Task: estimate the DFT (r2SCAN) result for RuOF3 [P212121].
Answer: phonon cutoff frequency 864 1/cm, highest long-wavelength LO phonon frequency ωLO 864 1/cm, average phonon frequency ⟨ω⟩ 358 1/cm, Debye temperature ΘD based on the mean phonon frequency ⟨ω⟩ 686 K, largest gap in the vibrational density of states (VDOS) 95 1/cm and zero-point vibrational energy 66.5 meV atom⁻¹

Task: estimate the DFT (r2SCAN) result for KLa2TaO6 [C2/m] (600 K).
Answer: Λ_median of heat-carrying phonons 16 nm, thermal-conductivity-weighted median phonon group velocity 2.5 km/s and median lifetime of heat-carrying phonons 5.5 ps

Task: estimate the DFT (r2SCAN) result for SmRhSn [P-62m].
Answer: high-energy cut-off of the phonon spectrum 24 meV

Task: estimate the r2SCAN+rVV10 result for BaP3 [C2/m].
Answer: Ba-projected ⟨ωph⟩ 84 1/cm and P-projected ⟨ωph⟩ 273 1/cm

Task: estimate the r2SCAN+rVV10 result for orthorhombic I [Cmce] (remark: has imaginary modes; without LO-TO splitting).
Answer: highest optical phonon frequency at Γ 174 1/cm
Experiment gives it a highest zone-centre phonon of 189.7 cm⁻¹ (Raman spectroscopy).

Q: What does r2SCAN with spin–orbit coupling give for electrons as charge carriers in Be2(BO3)F [R-3c]?
A: The Seebeck coefficient at 300 K and a carrier concentration of 1e+18 cm⁻³ is -432 μV K⁻¹, the Seebeck coefficient at 300 K and a carrier concentration of 1e+19 cm⁻³ is -239 μV K⁻¹ and the Seebeck coefficient at 300 K and a carrier concentration of 1e+20 cm⁻³ is -83 μV K⁻¹.

Q: What does r2SCAN+rVV10 give for AgAlSe2 [P42/m] (300 K)?
A: The cubic force at classical thermal amplitudes (% of harmonic) is 20, the percentage share of four-phonon interactions in the scattering of heat-conducting phonons is 25 and the percentage of lattice thermal conductivity from wave-like tunnelling is 5.

Task: estimate the DFT (r2SCAN) result for CaBi2SnO6 [R3] (remark: signs depend on the cell's orientation).
Answer: d11 -83.6 pC/N, d14 -138 pC/N, d15 -211 pC/N, d22 -129 pC/N, d31 -8.6 pC/N and d33 -16.0 pC/N

Q: What does r2SCAN with spin–orbit coupling give for TlScSe2 [R-3m] (remark: The undoped crystal's own electrons and holes change the coefficient by 10 μV/K or more up to 10¹⁸ per cm³ at 900 K, and the second set's often at heavier doping and lower temperature too. Those values hang on the gap, and on giving electrons and holes the same relaxation time. r2SCAN usually makes a gap too narrow. HSE06 gives these bands a gap of 0.88 eV)?
A: The intrinsic thermopower at 600 K is 385 μV K⁻¹ and the intrinsic thermopower at 900 K is 251 μV K⁻¹.

Q: What does DFT (r2SCAN) give for Ca3UO6 [R-3] (600 K)?
A: The frequency at 50% cumulative lattice thermal conductivity for 100 nm grains is 64 1/cm and the frequency at 90% cumulative lattice thermal conductivity for 100 nm grains is 284 1/cm.

Q: What does r2SCAN+rVV10 give for Tl2PaI2Cl4 [C2/m] (remark: without LO-TO splitting)?
A: The highest optical phonon frequency at Γ is 290 1/cm.

Q: What does DFT (r2SCAN) give for Ca3GeSe4 [Pmm2]?
A: The Kurtz–Perry effective second-harmonic generation coefficient dKP is 144 pm/V, the largest nonlinear optical coefficient d with fundamental and second harmonic polarised in the same direction is 254 pm/V and the Miller's delta is 0.463 pm/V.